First-principles data

crystal  symmetry  case  method  result  measured
KNiP$_{3}$O$_{9}$  R3  -  CHGNet 0.3.0 (machine-learned potential)  V/N 15 A^3/atom  volume = 14.58 Å³/atom (diffraction)
ordered Hf$_{0.5}$Zr$_{0.5}$MoSi  Pmc2$_{1}$  -1.6% (001) biaxial strain  PET-OMat-S (machine-learned potential)  strain energy 8.947 meV per atom; average in-plane stress (tensile positive) -5.197 GPa  -
Au$_{4}$Ag$_{5}$Sn$_{3}$  P3m1  +1.2% (0001) biaxial strain  DFT-PBEsol  lattice parameter a 4.770 Å; cell parameter along the c axis 11.44 Å; ρ$_{calc}$ 12.40 g/cm^3; nearest-neighbor distance averaged over all atoms 2.839 Å; shortest Au–X distance (X in the first shell) 2.791 Å; distance from Au to its farthest first-shell neighbor 3.427 Å  -
Ge$_{5}$HfN$_{8}$  Pm  -  DFT-PBE  conduction-band effective mass 0.23 m_0  -